First-principles data

| crystal | symmetry | case | measured | method | remark | result |
|---|---|---|---|---|---|---|
| ordered Cs0.5RbK0.5AuBi | Pm | - | - | r²SCAN+D3(BJ)-ATM | doubtful | one-third of the trace of the high-frequency dielectric tensor 7.412; orientationally averaged refractive index in the long-wavelength limit 2.723 |
| SnOs2Ti | Fm-3m | - | - | DFT-r2SCAN | - | density ρ 14.61 g/cm^3; average nearest-neighbor distance ⟨d_NN⟩ 2.723 Å; unit-cell parameter a 6.289 Å; Os-site bond length averaged over the 8 nearest neighbours 2.723 Å |
| Al5W | R32 | +1.2% uniaxial strain along [1-100] | - | DFT-r2SCAN | without LO-TO splitting | top zone-centre optical mode 416 cm^-1 |
| BaPdInZn2 | I4mm | on the lattice of BaPdInSn2 | - | DFT-r2SCAN | - | ρλ along the c-axis 30.95 10⁻¹⁶ Ω m² |
| In5CoLa | P4/mmm | - | - | DFT-PBEsol | - | DOS near E_F (about ±0.2 eV) 0.405 states/eV per atom |
| BiCa4Te2Br | I4/mmm | - | - | MACE-MPA-0 (machine-learned potential) | - | G_VRH 19.86 GPa; Hill-averaged Young's modulus 48.54 GPa; elastic stiffness constant C11 75.28 GPa; elastic stiffness constant C12 12.06 GPa; elastic stiffness constant C13 12.25 GPa; elastic stiffness constant C33 45.18 GPa |
| In4Sb3P | Cm | +2% uniaxial strain along [001] | - | DFT-HSE06 | - | V/N 32.9 Å3/atom |
| Rb2AuCuSe2 | C2/m | - | - | DFT-r2SCAN | - | computed smallest valence-to-conduction band gap at the same k-point 1.733 eV |
| Zn2Cu3Sr | P6/mmm | - | - | DFT-r2SCAN | - | ab-plane electron-phonon resistivity at 300 K 12.20 μΩ·cm; phonon resistivity ρ_ph parallel to c at T = 300 K 5.387 μΩ·cm; e-ph coupling constant 0.328; electron mean free path at 300 K 13.03 nm |
| Ga2CuAsS2 | I-4m2 | +1% uniaxial strain along [100] | - | DFT-HSE06 | - | lowest zone-center optical phonon frequency (negative if imaginary) 74.18 cm^-1 |
| ordered Cs2CaTe1.5S0.5 | Cm | - | - | HSE12 | - | orientationally averaged effective hole mass (harmonic average) 1.212 m_0; frequency of the highest optical mode at Γ in the computed cell 276.7 cm^-1; formation energy referenced to the Ibam phases of Cs2CaTe2 and Cs2CaS2 3.925 meV atom⁻¹ |
| CdBaOPo | P63mc | +1.5% biaxial strain in the (10-10) plane | - | DFT-r2SCAN | - | lowest zone-center optical phonon frequency (negative if imaginary) 26.84 cm^-1 |
| defect chalcopyrite In2CdTe4 | I-4 | at 2 GPa | In2CdTe4 (I-4) at ambient pressure: band gap 1.27 eV (optical absorption) | DFT-r2SCAN | - | computed band gap E_g 1.40 eV |
| Ag2LiMg4 | R-3m | on the lattice of Mg4PdAg2 | - | TASK | - | DOS near E_F (about ±0.2 eV) 0.298 states/eV per atom |
| CaAl2Si2-type BaCd2As2 | P-3m1 | at 0.5 GPa | BaCd2As2 (P-3m1) at ambient pressure: band gap 0.73 eV (powder, photoluminescence) | DFT-r2SCAN | - | computed band gap E_g 0.73 eV |
| ordered AlAs0.8Sb0.2 | R3m | on the lattice of Ga5As4Sb | - | DFT-PBEsol | - | computed band gap E_g 0.50 eV |
| La4CuIn3 | Pmm2 | - | - | DFT-PBEsol | - | V/N 29.5 Å3/atom |
| NiSi2 | Fm-3m | -0.75% biaxial strain in the (110) plane | unstrained NiSi2 (Fm-3m): plasma energy 4.6 eV | DFT-PBEsol | - | DOS near E_F (about ±0.2 eV) 0.297 states/eV per atom; average v_F 6.431 10⁵ m/s; direction-averaged Drude plasma frequency 5.485 eV; product of resistivity and electron mean free path, averaged over directions 13.06 10⁻¹⁶ Ω m²; E(ε) − E(0) 1.110 meV atom⁻¹; mean in-plane stress (negative in compression) -1.938 GPa |
| CN2OS2 | P212121 | - | - | r²SCAN+D3(BJ) | - | computed band gap E_g 2.47 eV |
| ordered Hg0.2Zn0.8S0.6Te0.4 | Imm2 | - | - | DFT-r2SCAN | without LO-TO splitting | top zone-centre optical mode 293 cm^-1 |
| CuLaAs | P63/mmc | - | - | PET-MAD-S 1.6 (machine-learned potential) | - | G_VRH 41.37 GPa; Hill-averaged Young's modulus 105.9 GPa; elastic stiffness constant C11 149.2 GPa; elastic stiffness constant C12 63.34 GPa; elastic stiffness constant C13 52.23 GPa; elastic stiffness constant C33 102.9 GPa |
| YLa3C8 | Immm | - | - | MACE-MPA-0 (machine-learned potential) | - | V/N 16.4 Å3/atom |
| HfNa2F6 | P-62m | - | - | DFT-HSE06 | - | computed band gap E_g 9.75 eV |
| cubic spinel In2CdO4 | - | - | - | r²SCAN+D3(BJ) | - | static dielectric constant 10.1 |